DFT results

At the GFN1-xTB (tight binding) level, WZ indium phosphide shows an elastic stiffness coefficient c44 of 20.19 GPa, an isotropic Poisson ratio (VRH) of 0.337, a polycrystalline longitudinal sound velocity of 4.716 km/s, an aggregate shear-wave velocity V_S of 2.337 km/s and a θ_D from elastic constants of 261.3 K. In experiments on InP (F-43m), the Debye temperature is 425 K. In experiments on InP (zincblende, F-43m), the Poisson's ratio is 0.369 (single crystal, 300 K, stress and transverse strain within {111} plane, from measured elastic constants, ultrasonic wave velocities), the longitudinal speed of sound is 5.13 km/s (300 K) and the transverse speed of sound is 3.1 km/s (300 K).
At the SevenNet-0 (machine-learned potential) level, CuY2Mg3 in P63/mmc shows an elastic stiffness coefficient c44 of 16.10 GPa, an isotropic Poisson ratio (VRH) of 0.361, a polycrystalline longitudinal sound velocity of 4.178 km/s, an aggregate shear-wave velocity V_S of 1.948 km/s and a θ_D from elastic constants of 228.4 K.
At the MACE-MPA-0 (machine-learned potential) level, Pd4AgHg4 in I4/mmm shows an elastic stiffness coefficient c44 of 33.51 GPa, a frequency of the highest optical mode at Γ in the computed cell of 146.1 cm⁻¹, an isotropic Poisson ratio (VRH) of 0.378, a polycrystalline longitudinal sound velocity of 3.013 km/s, an aggregate shear-wave velocity V_S of 1.335 km/s and a θ_D from elastic constants of 169.8 K.
At the EAM (force field) level, AgPt2Mo in P4/mmm shows an elastic stiffness coefficient c44 of 49.03 GPa, an isotropic Poisson ratio (VRH) of 0.381, a polycrystalline longitudinal sound velocity of 3.655 km/s, an aggregate shear-wave velocity V_S of 1.605 km/s and a θ_D from elastic constants of 215.5 K.
At the SevenNet-l3i5 (machine-learned potential) level, AlMo in P4/nmm shows an elastic stiffness coefficient c44 of 59.95 GPa, an isotropic Poisson ratio (VRH) of 0.363, a polycrystalline longitudinal sound velocity of 5.814 km/s, an aggregate shear-wave velocity V_S of 2.695 km/s and a θ_D from elastic constants of 362.9 K.
According to SevenNet-0 (machine-learned potential), RbAgPtF6 in P312 has an elastic stiffness coefficient c44 of 8.58 GPa and an isotropic Poisson ratio (VRH) of 0.358.
According to MEAM (force field), VTi in P4/nmm has an elastic stiffness coefficient c44 of 106.1 GPa, an isotropic Poisson ratio (VRH) of 0.154, a polycrystalline longitudinal sound velocity of 7.579 km/s, an aggregate shear-wave velocity V_S of 4.845 km/s and a θ_D from elastic constants of 630.5 K. In the lab, VTi (alloy, Im-3m) shows a Debye temperature of 262 K (calorimetric, low-temperature specific heat).
According to PET-OMat-S (machine-learned potential), La2Pt3AgSi4 in P-4m2 has an elastic stiffness coefficient c44 of 67.22 GPa and an isotropic Poisson ratio (VRH) of 0.319.
At the PET-OMat-S (machine-learned potential) level, SnTiZr in I4/mmm shows an elastic stiffness coefficient c44 of 58.76 GPa and an isotropic Poisson ratio (VRH) of 0.293.
According to PET-MAD-S 1.6 (machine-learned potential), AlInCu2S4 in I-42m has an elastic stiffness coefficient c44 of 38.91 GPa, an isotropic Poisson ratio (VRH) of 0.337, a polycrystalline longitudinal sound velocity of 5.210 km/s, an aggregate shear-wave velocity V_S of 2.584 km/s and a θ_D from elastic constants of 319.8 K.
According to PET-OMat-S (machine-learned potential), IrMnCaGe2 in I-4m2 has an elastic stiffness coefficient c44 of 48.80 GPa and an isotropic Poisson ratio (VRH) of 0.293.
At the r²SCAN level, CdBaCs2As2 in P-4m2 shows an elastic stiffness coefficient c44 of 2.92 GPa, an isotropic Poisson ratio (VRH) of 0.356, a polycrystalline longitudinal sound velocity of 2.505 km/s, an aggregate shear-wave velocity V_S of 1.186 km/s and a θ_D from elastic constants of 117.8 K.
According to MACE-MPA-0 (machine-learned potential), ReAgKBr6 in P312 has an elastic stiffness coefficient c44 of 3.54 GPa, a frequency of the highest optical mode at Γ in the computed cell of 192.5 cm⁻¹, an isotropic Poisson ratio (VRH) of 0.366, a polycrystalline longitudinal sound velocity of 1.930 km/s, an aggregate shear-wave velocity V_S of 0.888 km/s and a θ_D from elastic constants of 90.60 K.
According to PET-OMat-S (machine-learned potential), AlIrLa in P-62m has an elastic stiffness coefficient c44 of 48.30 GPa, an isotropic Poisson ratio (VRH) of 0.353, a polycrystalline longitudinal sound velocity of 3.954 km/s, an aggregate shear-wave velocity V_S of 1.887 km/s and a θ_D from elastic constants of 228.6 K.
According to EAM (force field), AlAg8 in I4/mmm has an elastic stiffness coefficient c44 of 44.50 GPa, an isotropic Poisson ratio (VRH) of 0.364, a polycrystalline longitudinal sound velocity of 3.802 km/s, an aggregate shear-wave velocity V_S of 1.756 km/s and a θ_D from elastic constants of 229.1 K.
According to EAM (force field), Ni4PtPd4Co4 in I4/m has an elastic stiffness coefficient c44 of 82.73 GPa, a frequency of the highest optical mode at Γ in the computed cell of 254.6 cm⁻¹, a ΔE_mix vs. I4/m Co4Pt5Ni4 and I4/m Co4Pd5Ni4 of 22.93 meV atom⁻¹, an isotropic Poisson ratio (VRH) of 0.367, a polycrystalline longitudinal sound velocity of 4.729 km/s and an aggregate shear-wave velocity V_S of 2.165 km/s.
At the PET-OMAD-S (machine-learned potential) level, Sn4CdTe5 in I4 shows an elastic stiffness coefficient c44 of 10.33 GPa, an isotropic Poisson ratio (VRH) of 0.295, a polycrystalline longitudinal sound velocity of 3.204 km/s, an aggregate shear-wave velocity V_S of 1.728 km/s and a θ_D from elastic constants of 184.7 K.
At the MACE-MPA-0 (machine-learned potential) level, Ag7Cu2 in P-31m shows an elastic stiffness coefficient c44 of 24.59 GPa, an isotropic Poisson ratio (VRH) of 0.361, a polycrystalline longitudinal sound velocity of 3.597 km/s, an aggregate shear-wave velocity V_S of 1.676 km/s and a θ_D from elastic constants of 219.3 K.
At the MACE-MPA-0 (machine-learned potential) level, Zn2IrMg in I4/mmm shows an elastic stiffness coefficient c44 of 74.63 GPa, an isotropic Poisson ratio (VRH) of 0.313, a polycrystalline longitudinal sound velocity of 4.356 km/s, an aggregate shear-wave velocity V_S of 2.272 km/s and a θ_D from elastic constants of 307.8 K.
At the PET-MAD-S 1.6 (machine-learned potential) level, PdRhSc2 in Immm shows an elastic stiffness coefficient c44 of 46.10 GPa, an isotropic Poisson ratio (VRH) of 0.342, a polycrystalline longitudinal sound velocity of 4.994 km/s, an aggregate shear-wave velocity V_S of 2.450 km/s and a θ_D from elastic constants of 317.5 K.
At the PET-MAD-S 1.6 (machine-learned potential) level, Al6ZrSc2 in P6/mmm shows an elastic stiffness coefficient c44 of 77.19 GPa, an isotropic Poisson ratio (VRH) of 0.203, a polycrystalline longitudinal sound velocity of 7.059 km/s, an aggregate shear-wave velocity V_S of 4.310 km/s and a θ_D from elastic constants of 540.4 K.
According to HSE, Al2MgSe4 in I-42m has an elastic stiffness coefficient c44 of 22.24 GPa and an isotropic Poisson ratio (VRH) of 0.283.
At the PET-OMat-S (machine-learned potential) level, Mn2Fe2PdNi3 in P4/mmm shows an elastic stiffness coefficient c44 of 99.81 GPa, an isotropic Poisson ratio (VRH) of 0.313, a polycrystalline longitudinal sound velocity of 5.264 km/s, an aggregate shear-wave velocity V_S of 2.746 km/s and a θ_D from elastic constants of 395.3 K.
At the PET-OMat-S (machine-learned potential) level, Li6NCl3 in P-3m1 shows an elastic stiffness coefficient c44 of 23.15 GPa, an isotropic Poisson ratio (VRH) of 0.222, a polycrystalline longitudinal sound velocity of 6.233 km/s, an aggregate shear-wave velocity V_S of 3.727 km/s and a θ_D from elastic constants of 503.5 K.